compound, symmetry, system, measured, functional, remark, result
tetragonal BaNi2As2, I4/mmm, "(105) surface, no spin", -, r2SCAN, -, E_vac − EF 2.95 eV
ordered Mg0.25Hg0.25Cd0.25Zn0.25Te, No. 82, -, -, HSE06+D3, -, calculated minimum direct band gap 1.76 eV; calculated band gap with SOC 1.47 eV; D_calc 6.02 g/cm3; energy above the convex hull of competing phases 24 meV atom⁻¹
calcium ferrite-type CaAl2O4, Pnma, -, -, DD-r2SCANH, -, calculated bandgap 8.43 eV
(103)-oriented Hf4AgHg surface, No. 123, -, -, r2SCAN+rVV10, -, surface energy σ 1.97 J/m^2
Y3V4O12, No. 4, -, -, r2SCAN, -, shear modulus 90 GPa; E-modulus 232 GPa
Ta4Si3O16, No. 217, -, -, r2SCAN, -, net spin moment 0.00 Bohr magnetons per atom
NaInN, P63/mmc, -, -, r2SCAN, -, shear modulus 16 GPa; E-modulus 40 GPa
PtAlO2, No. 166, -, -, LDA, -, ΔHf -2.29 eV atom⁻¹
V3O4, P1, -, -, r2SCAN+U, -, shear modulus 89 GPa; E-modulus 223 GPa
Lu4Mn4B13C3, No. 6, -, -, r2SCAN, -, net spin moment 0.00 Bohr magnetons per atom
InNHF, P21, -, -, HSE06+D3, -, calculated bandgap 2.48 eV
PtTe, No. 166, -, -, RPBE, on (0001), E_pzc from RPBE -0.52 V; Cdl (RPBE) 14.0 μF/cm²
ZnBeS2, I-42d, -, -, HSE06+D3, -, calculated bandgap 4.04 eV
BaBON, R-3c, -, -, HSE06, -, ΔHf -1.94 eV atom⁻¹
NaBiS2, Fd-3m, -, -, r2SCAN, -, shear modulus 29 GPa; E-modulus 72 GPa
(051)-oriented MgPt3Sn5 surface, No. 44, -, -, r2SCAN, -, surface energy σ 0.77 J/m^2
Pd5Bi2, No. 122, -, -, r2SCAN, -, atomic volume 19.6 Å³/atom
(001)-oriented CsGaAl2As2Te2 surface, No. 119, -, -, r2SCAN+rVV10, -, semilocal ionisation potential IP = E_vac − EV 1.14 eV; semilocal electron affinity χ = E_vac − EC -0.19 eV
Mg4As2O, No. 139, -, -, r2SCAN+rVV10, -, ΔHf -1.35 eV atom⁻¹
InRh(BO3)2, No. 148, -, -, r2SCAN, -, D_calc 5.70 g/cm3; energy above the convex hull of competing phases 14 meV atom⁻¹; cohesive energy (E_coh) 5.73 eV atom⁻¹
CsRbC2O4, P21/c, -, -, r2SCAN+rVV10, -, STH level depth 2.95 eV; self-trapping energy for holes 1.24 eV
W8Sb16O47S, No. 1, -, -, HSEsol, -, net spin moment 0.00 Bohr magnetons per atom
Ag11V12IF72, No. 8, NSP calculation, -, r2SCAN, -, atomic volume 14.8 Å³/atom
La2Pd2S, No. 164, -, -, HSE06, -, calculated bandgap 0.00 eV
(100)-oriented PbSeO4 surface, No. 141, -, -, r2SCAN+rVV10, -, surface energy σ 0.34 J/m^2
(01-12)-oriented ZnPdF6 surface, No. 148, -, -, r2SCAN+rVV10, -, semilocal ionisation potential IP = E_vac − EV 9.66 eV; semilocal electron affinity χ = E_vac − EC 7.46 eV
NaAlTe2, I-42d, "(101) surface, against: water", -, band alignment in G0W0 (on r2SCAN's bands), from the mean of two faces 0.4 eV apart; about 0.4 eV more on a face of like energy, G₀W₀ band-edge margin for HER at pH 7 1.11 eV
CaUO4, I41/amd, no spin, CaUO4 (R-3m): formation enthalpy -2002 kJ/mol, r2SCAN, -, ΔHf -3.39 eV atom⁻¹
Mg2Pd6B, No. 186, "V_Mg (q = 0) center, Mg-rich", -, r2SCAN, -, energy of formation 3.18 eV
HfTiTaC2N, P63mc, (10-14) surface, -, r2SCAN, -, surface energy σ 2.74 J/m^2
(0001)-oriented Ca3Hf6N8 surface, No. 164, -, -, PBEsol, -, E_vac − EF 3.83 eV
Y4SbTe4, I4/m, face: (0 0 1), -, r2SCAN, -, mean surface energy of the equilibrium morphology 0.45 J/m^2; surface area fraction of the dominant form on the equilibrium crystal shape 53 %; particle flatness (Wulff model) 1.43; degree of elongation of the equilibrium particle shape 1; sphericity of the equilibrium crystal shape 0.84; energy of formation for a particle 5 nanometres in size -1.417 eV atom⁻¹